Calculated properties

spinel CdCr₂Se₄ in No. 227 by r2SCAN+rVV10 => cell volume per atom 22 A^3/atom; vs measured: volume 22.12 Å³/atom (diffraction)
Ca-Ag compound Ca₅Ag₃ in No. 140 by r²SCAN => crystal density 3.68 g cm⁻³, energy relative to the most stable decomposition products -5 meV atom⁻¹, cohesive energy 2.64 eV atom⁻¹, N(E_F) 0.64 per eV per atom
AuC₃MgN₃ in No. 11 by r²SCAN => crystal density 3.80 g cm⁻³, energy relative to the most stable decomposition products 392 meV atom⁻¹, cohesive energy 5.28 eV atom⁻¹
EuRe₂B₆ (europium rhenium boride) in No. 71 by r²SCAN => cell volume per atom 10 A^3/atom
RbKBr (rubidium potassium bromide) in No. 164 by r2SCAN+rVV10 => net magnetization 0.0 μB per atom
Li2CuO2 in Immm by GGA-PBE => cell volume per atom 10 A^3/atom; vs measured: volume 9.85 Å³/atom (diffraction)
Cl₅Mn₄N in No. 157 by r2SCAN+U => cell volume per atom 21 A^3/atom
ScZr₂V₂F₁₅ (scandium zirconium vanadium fluoride) in No. 161 by r2SCAN+U => formation enthalpy -3.8 eV atom⁻¹
Li₂Y₂CdTe₅ (lithium yttrium cadmium telluride) in No. 156 by HSE => calculated E_g^dir 2.52 eV
BFO in No. 38 by r²SCAN => formation enthalpy -2.7 eV atom⁻¹; vs measured: B3O3F3 (phase not stated): formation enthalpy -2454 kJ/mol (298.15 K, solution calorimetry)
NiPtAl2 in Fm-3m by GGA-PBE => formation enthalpy -0.8 eV atom⁻¹
PtTiF6 in R-3 by HSE => calculated E_g^dir 3.38 eV
Ca₅Pd₃Sb₂ (calcium palladium antimonide) in No. 166 by r2SCAN+rVV10 => net magnetization 0.0 μB per atom
Lu-Rh-Pd-Sn compound Lu₃RhPd₂Sn₃ in No. 189 by r²SCAN => elastic shear modulus 45 GPa, Young's modulus 120 GPa
O₄Pb₅S in No. 129 by r2SCAN+rVV10 => cell volume per atom 21 A^3/atom
CsLaNb2O7 in P4/mmm by HSE => calculated E_g^dir 3.35 eV
Lu10MgMn12C18 in I-43m, double counting: fixed, kelvin: 600 by PBEsol+DMFT at 600 K with a fixed double counting, paramagnetic => DMFT spectral gap in the paramagnetic state 0.0 eV, DFT+DMFT mass enhancement factor 1.4, γ per formula unit (DMFT) 102.2 mJ/(mol K²), largest dynamically screened local magnetic moment along a single axis in the paramagnetic phase (DMFT) 0.3 μ_B, maximum DMFT instantaneous local moment √⟨m_z²⟩ 1.94 μ_B
CsVF₄ (cesium vanadium fluoride) in No. 59 by r2SCAN+U => crystal density 4.36 g cm⁻³, energy relative to the most stable decomposition products -18 meV atom⁻¹
V₃S₄ (vanadium sulfide) in No. 176 by r²SCAN => formation enthalpy -1.3 eV atom⁻¹
TlAuS₂ (thallium gold sulfide) in No. 127 by GGA-PBEsol => net magnetization 0.0 μB per atom
As₄O₉ in No. 166 by r2SCANh => formation enthalpy -1.1 eV atom⁻¹
PbZrF₆ (lead zirconium fluoride) in No. 67 by r²SCAN => cell volume per atom 14 A^3/atom
CaO₄S in No. 198 by r²SCAN => cell volume per atom 16 A^3/atom; vs measured: CaO4S (Cmcm): volume 12.73 Å³/atom (diffraction)
Li₃Lu₃Sn₂Ge (lithium lutetium tin germanide) in No. 189, spin-restricted by r²SCAN => calculated band gap 0.0 eV
Rb-K-Au compound Rb₂KAu₇ in No. 156 by r²SCAN => formation enthalpy -0.3 eV atom⁻¹
C2H2NI in Cm by r2SCAN+D4 => cell volume per atom 16 A^3/atom
Eu₂Pd₅AuH (europium palladium gold hydride) in No. 38 by r²SCAN (remark: the magnetic order is undecided) => net magnetization 0.0 μB per atom
MnO₆Si₂Zn in No. 15 by r2SCAN+U => site magnetic moment (max.) 4.23 μ_B, μ_0M 0.00 T, energy of the lowest non-ferromagnetic order relative to the ferromagnetic state -1 meV per magnetic atom
AuGaTe₂ (gold gallium telluride) in No. 72 by HSE => calculated E_g^dir 0.34 eV
K2ZnCoF6 in P4/mmm by r2SCAN+U => cell volume per atom 13 A^3/atom
KOH·H₂O in No. 4 by HSE06+D3 => net magnetization 0.0 μB per atom
DyCuS₂ (dysprosium copper sulfide) in No. 62 by r2SCANh => formation enthalpy -1.7 eV atom⁻¹